First-principles data

[r²SCAN+D3(BJ)] Ca2 O3 V1 [Immm], -1.6% uniaxial strain along [010]: largest on-site spin moment = 2.316 μ_B, elastic strain energy = 2.948 meV/atom, σ (uniaxial, tension positive) = -5.030 GPa
[DFT-r2SCAN] KIF [I4/mmm] (remark: without LO-TO splitting): highest-frequency Γ mode without LO–TO splitting = 284 cm⁻¹
[PET-MAD-S 1.6 (machine-learned potential)] Ge1 Mg2 Se4 [Fd3̄m]: average volume per atom = 23.0 Å³ per atom
[DFT-PBEsol] Al1 Cu1 Mg1 [I4mm], on the lattice of MgZnAl: DOS within ~0.2 eV of E_F = 0.350 states/eV per atom, directionally averaged bare plasma frequency = 7.916 eV, Drude plasma frequency for light polarized in the basal plane = 7.851 eV, ħω_p,c = 8.046 eV, ρ_0λ averaged over transport directions = 8.871 10⁻¹⁶ Ω m², product of resistivity and electron mean free path in the ab plane = 8.997 10⁻¹⁶ Ω m²
[PBEsol+SOC] Cu1 Hf2 Ir1 [Fm3̄m]: DOS within ~0.2 eV of E_F = 0.683 states/eV per atom
[r²SCAN+D3(BJ)] H2 S3 Se1 Y2 [Pm], -0.75% uniaxial strain along [010]: longest Se bond length in the first coordination shell = 2.880 Å, mean transverse strain ε_trans = 0.192 %
[AM05] NiSnIn [Imma] (remark: doubtful: it includes the strain energy of another functional's geometry): heat of formation = -0.08 eV/atom
[DFT-r2SCAN] C2 Hf1 W2 [Immm], on the lattice of TiW2C2 (remark: without LO-TO splitting): highest-frequency Γ mode without LO–TO splitting = 755 cm⁻¹
[TM] Ca1 Sc1 Zn4 [Pmmm], +2% biaxial strain in the (001) plane: DOS within ~0.2 eV of E_F = 0.575 states/eV per atom, elastic strain energy = 5.693 meV/atom, average in-plane normal stress (+ tensile, − compressive) = 2.858 GPa
[optB88-vdW] Mg1 S2 Te2 Zn3 [Pm] (remark: doubtful: it includes the strain energy of another functional's geometry): heat of formation = -0.75 eV/atom
[DFT-r2SCAN] BeZn2STe2 [P63mc]: cell parameter a = 4.045 Å, c lattice constant = 19.93 Å, crystallographic density D_x = 5.020 g/cm³, mean nearest-neighbour distance = 2.377 Å
[AK13] O6 Pd2 Ti1 [P3̄1m] (remark: doubtful): hole conductivity effective mass (directional harmonic mean) = 2.086 m_e
[DFT-HSE06] Au1 Pt1 Rh1 Ti1 [Pmmm] (remark: without LO-TO splitting): highest-frequency Γ mode without LO–TO splitting = 213 cm⁻¹
[EAM (force field)] hcp Co [P6₃/mmc], +1.5% shear strain between [1-100] and [0001]: min. optical phonon freq. at Γ (imag. as negative) = 131.1 cm⁻¹
[WC] Au2 In1 Sb1 [Pm], +0.75% uniaxial strain along [010]: DOS within ~0.2 eV of E_F = 0.404 states/eV per atom, average v_F = 8.998 10⁵ m/s
[HISS+SOC] Al1 Mg3 Pd4 [I4/mmm]: computed band gap = 0.00 eV
[DFT-PBEsol] Co1 Fe1 V1 Zn1 [F4̄3m]: C44 = 131.5 GPa, VRH Poisson's ratio = 0.299, polycrystalline longitudinal sound velocity = 6.650 km s⁻¹, polycrystalline shear wave velocity = 3.559 km s⁻¹, elastic Debye temperature θ_D = 529.8 K
[vdW-DF2] O2 Sn1 [I4̄]: heat of formation = -1.40 eV/atom; vs experiment: O2 Sn1 (tetragonal, P42/mnm): formation enthalpy -577.6 kJ/mol (298.15 K)
[optB88-vdW] H1 I2 Y1 [P6₃/mmc] (remark: without LO-TO splitting): highest-frequency Γ mode without LO–TO splitting = 909 cm⁻¹
[DFT-HSE06] Nb1 Rb3 Se1 Te3 [R3m], -2.4% biaxial strain in the (0001) plane: computed minimum direct band gap = 1.865 eV
[MACE-MPA-0 (machine-learned potential)] MoAlGe [P3212]: heat of formation = -0.29 eV/atom
[DFT-r2SCAN] Ca2 Se1 Te1 [P6̄m2]: heat of formation = -1.93 eV/atom
[PET-MAD-S 1.6 (machine-learned potential)] α-Ti, +2% uniaxial strain along [0001]: average volume per atom = 17.6 Å³ per atom; vs experiment: unstrained Ti (P63/mmc): volume 17.64 Å³/atom (diffraction)
[DFT (LDA)] Lu1 Ru1 [Pm3̄m]: average volume per atom = 17.2 Å³ per atom; vs experiment: volume 18.45 Å³/atom (diffraction)
[DFT-r2SCAN] K2AcLuSe4 [P2/m]: average distance from the Lu site to its 6 nearest neighbors = 2.888 Å
[PBEsol+SOC] Fe1 Nb2 [P3̄m1], at 2.5 GPa: DOS within ~0.2 eV of E_F = 0.760 states/eV per atom
[DFT (LDA)] Ge1 Sn1 [Cmc2₁]: computed band gap = 0.00 eV
[DD-r²SCANH] C4 Hf1 Si1 Zr2 [P3m1]: computed band gap = 1.39 eV
[OFR2] Ge1 Hf1 N4 Sn2 [Cm]: heat of formation = -0.48 eV/atom
[DFT-r2SCAN] Ca2MgN6C6O6 [R-3] (remark: without LO-TO splitting): highest-frequency Γ mode without LO–TO splitting = 1578 cm⁻¹
[PET-OMat-S+D3(BJ) (machine-learned potential)] Hg4 Se2 Te3 Zn1 [R3m]: C44 = 12.64 GPa, VRH Poisson's ratio = 0.360, polycrystalline longitudinal sound velocity = 2.858 km s⁻¹, polycrystalline shear wave velocity = 1.338 km s⁻¹, elastic Debye temperature θ_D = 142.0 K
[DFT (LDA)] In1 P1 Sc2 Y1 [P4/mmm]: DOS within ~0.4 eV of E_F = 0.472 states/eV per atom